Computed values

compound; symmetry; functional; remark; result; measured
Mn5CrO8; C2/m; HSE; -; "high-frequency dielectric constant 4.74; refractive index 2.18; birefringence Δn 0.246; R (below E_g) 0.137; electronic dipole polarizability 20.6 Å³ per formula unit"; -
BaSr2(PO4)2; R-3m; r²SCAN; -; "high-frequency dielectric constant 3.02; ionic contribution to the dielectric constant 9.48; refractive index 1.74; birefringence Δn 0.002; R (below E_g) 0.073; electronic dipole polarizability 16.7 Å³ per formula unit"; -
Ba(ClO3)2; Fdd2; r²SCAN; -; "high-frequency dielectric constant 2.52; ionic contribution to the dielectric constant 4.02; refractive index 1.59; birefringence Δn 0.057; R (below E_g) 0.052; electronic dipole polarizability 12.3 Å³ per formula unit"; -
C16H12MnN2O4; P-1; r²SCAN+rVV10 and HSE06; -; "high-frequency dielectric constant 3.18; ionic contribution to the dielectric constant 1.16; refractive index 1.78; birefringence Δn 0.483; R (below E_g) 0.079; electronic dipole polarizability 32.9 Å³ per formula unit"; -
Sr2V2O7; P-1; r²SCAN; -; "high-frequency dielectric constant 3.64; ionic contribution to the dielectric constant 9.89; refractive index 1.91; birefringence Δn 0.164; R (below E_g) 0.098; electronic dipole polarizability 17.6 Å³ per formula unit"; -
In2WO4; P-3m1; HSE; -; "high-frequency dielectric constant 4.73; refractive index 2.18; birefringence Δn 0.103; R (below E_g) 0.137; electronic dipole polarizability 17.9 Å³ per formula unit"; -
SrAgSbTe3; P21/m; r²SCAN and r²SCAN+rVV10; -; "high-frequency dielectric constant 12.6; ionic contribution to the dielectric constant 33.0; refractive index 3.56; birefringence Δn 0.643; R (below E_g) 0.315; electronic dipole polarizability 35.8 Å³ per formula unit"; -
NaCaIrH6; F-43m; HSE; -; "high-frequency dielectric constant 3.58; refractive index 1.89; birefringence Δn 0.000; R (below E_g) 0.095; electronic dipole polarizability 10.2 Å³ per formula unit"; -
rock-salt lithium fluoride; -; r²SCAN; -; "high-frequency dielectric constant 1.99; ionic contribution to the dielectric constant 6.52; refractive index 1.41; birefringence Δn 0.000; R (below E_g) 0.029; electronic dipole polarizability 0.94 Å³ per formula unit"; electronic permittivity 1.92, refractive index 1.3832 (at 1500 nm, 296.75 K)
Ca5MgSe6; C2/m; r²SCAN and r²SCAN+rVV10; -; "high-frequency dielectric constant 5.24; ionic contribution to the dielectric constant 7.18; refractive index 2.29; birefringence Δn 0.001; R (below E_g) 0.153; electronic dipole polarizability 41.7 Å³ per formula unit"; -
HfTiO4 (hafnium titanate); P1; HSE; -; "high-frequency dielectric constant 4.90; refractive index 2.21; birefringence Δn 0.123; R (below E_g) 0.142; electronic dipole polarizability 9.06 Å³ per formula unit"; HfTiO4 (orthorhombic, Pbcn): refractive index 2.08 (film, at 550 nm, as deposited, XPS Hf:Ti 0.48:0.52)
KZn(HPO4)(H2PO4)·H2O; P-1; HSE; -; "high-frequency dielectric constant 2.28; refractive index 1.51; birefringence Δn 0.023; R (below E_g) 0.041; electronic dipole polarizability 14.5 Å³ per formula unit"; -
RbHf2(PO4)3; R-3c; r²SCAN; -; "high-frequency dielectric constant 2.80; ionic contribution to the dielectric constant 6.01; refractive index 1.67; birefringence Δn 0.029; R (below E_g) 0.064; electronic dipole polarizability 23.7 Å³ per formula unit"; -
BaAl2Cl8 (barium tetrachloroaluminate); P2/c; HSE; -; "high-frequency dielectric constant 2.49; refractive index 1.58; birefringence Δn 0.036; R (below E_g) 0.050; electronic dipole polarizability 25.7 Å³ per formula unit"; -
ZrW2O8 (zirconium tungstate); P-3m1; HSE; -; "high-frequency dielectric constant 3.53; refractive index 1.88; birefringence Δn 0.115; R (below E_g) 0.093; electronic dipole polarizability 18.2 Å³ per formula unit"; -
BaAgIrF6; P312; HSE; -; "high-frequency dielectric constant 2.36; refractive index 1.54; birefringence Δn 0.054; R (below E_g) 0.045; electronic dipole polarizability 11.9 Å³ per formula unit"; -
K2NaRhF6; Fm-3m; HSE; -; "high-frequency dielectric constant 2.16; refractive index 1.47; birefringence Δn 0.000; R (below E_g) 0.036; electronic dipole polarizability 9.63 Å³ per formula unit"; -
SrBiSe2F; P4/nmm; r²SCAN and r²SCAN+rVV10; has imaginary modes; "high-frequency dielectric constant 13.7; refractive index 3.71; birefringence Δn 1.861; R (below E_g) 0.331; electronic dipole polarizability 24.0 Å³ per formula unit; highest longitudinal-optic (LO) polar mode frequency 370 cm⁻¹"; -
Hg2PCl2; C2/m; HSE; -; "high-frequency dielectric constant 5.85; refractive index 2.42; birefringence Δn 0.121; R (below E_g) 0.172; electronic dipole polarizability 17.4 Å³ per formula unit"; -
FeB4O7; P21/m; r²SCAN+U and HSE06; -; "high-frequency dielectric constant 3.16; ionic contribution to the dielectric constant 5.86; refractive index 1.78; birefringence Δn 0.038; R (below E_g) 0.078; electronic dipole polarizability 9.23 Å³ per formula unit"; -
AgCr(SO4)2; C2/m; HSE; -; "high-frequency dielectric constant 3.00; refractive index 1.73; birefringence Δn 0.054; R (below E_g) 0.072; electronic dipole polarizability 14.3 Å³ per formula unit"; -
Bi4SnSe7; P-3m1; r²SCAN and r²SCAN+rVV10; -; "high-frequency dielectric constant 17.6; ionic contribution to the dielectric constant 64.4; refractive index 4.19; birefringence Δn 0.879; R (below E_g) 0.378; electronic dipole polarizability 69.6 Å³ per formula unit"; -
Tm2MgSe4; Fd-3m; r²SCAN and r²SCAN+rVV10; -; "high-frequency dielectric constant 5.62; ionic contribution to the dielectric constant 6.51; refractive index 2.37; birefringence Δn 0.000; R (below E_g) 0.165; electronic dipole polarizability 27.1 Å³ per formula unit"; -
CaAgF4; I4/mcm; HSE; -; "high-frequency dielectric constant 2.61; refractive index 1.62; birefringence Δn 0.078; R (below E_g) 0.056; electronic dipole polarizability 6.85 Å³ per formula unit"; -
SrVSi2O6; C2/c; HSE; -; "high-frequency dielectric constant 3.06; refractive index 1.75; birefringence Δn 0.041; R (below E_g) 0.074; electronic dipole polarizability 11.5 Å³ per formula unit"; -
Ta9O21(PO4); I-4; r²SCAN; -; "high-frequency dielectric constant 4.46; refractive index 2.11; birefringence Δn 0.032; R (below E_g) 0.128; electronic dipole polarizability 59.7 Å³ per formula unit; highest longitudinal-optic (LO) polar mode frequency 1120 cm⁻¹"; -
Mg3CdO4; Pmmm; r²SCAN; -; "high-frequency dielectric constant 3.57; ionic contribution to the dielectric constant 12.6; refractive index 1.89; birefringence Δn 0.049; R (below E_g) 0.095; electronic dipole polarizability 9.17 Å³ per formula unit"; -
CaAg2F6; P-1; HSE; -; "high-frequency dielectric constant 2.89; refractive index 1.70; birefringence Δn 0.352; R (below E_g) 0.067; electronic dipole polarizability 11.2 Å³ per formula unit"; -
wurtzite CdTe; P63mc; HSE; -; "high-frequency dielectric constant 6.88; refractive index 2.62; birefringence Δn 0.021; R (below E_g) 0.201; electronic dipole polarizability 11.0 Å³ per formula unit"; CdTe (F-43m): electronic permittivity 7.21, refractive index 2.69 (at 5000 nm)
EuCuSeF; P4/nmm; r²SCAN and HSE06; -; "high-frequency dielectric constant 5.59; ionic contribution to the dielectric constant 7.37; refractive index 2.36; birefringence Δn 0.318; R (below E_g) 0.164; electronic dipole polarizability 10.2 Å³ per formula unit"; -
AgBiCuF6; C2/c; r²SCAN and HSE06; has imaginary modes; "high-frequency dielectric constant 2.69; refractive index 1.64; birefringence Δn 0.124; R (below E_g) 0.059; electronic dipole polarizability 11.7 Å³ per formula unit; highest longitudinal-optic (LO) polar mode frequency 528 cm⁻¹"; -
CuMg5O6; C2/m; HSE; -; "high-frequency dielectric constant 3.33; refractive index 1.83; birefringence Δn 0.066; R (below E_g) 0.085; electronic dipole polarizability 11.7 Å³ per formula unit"; -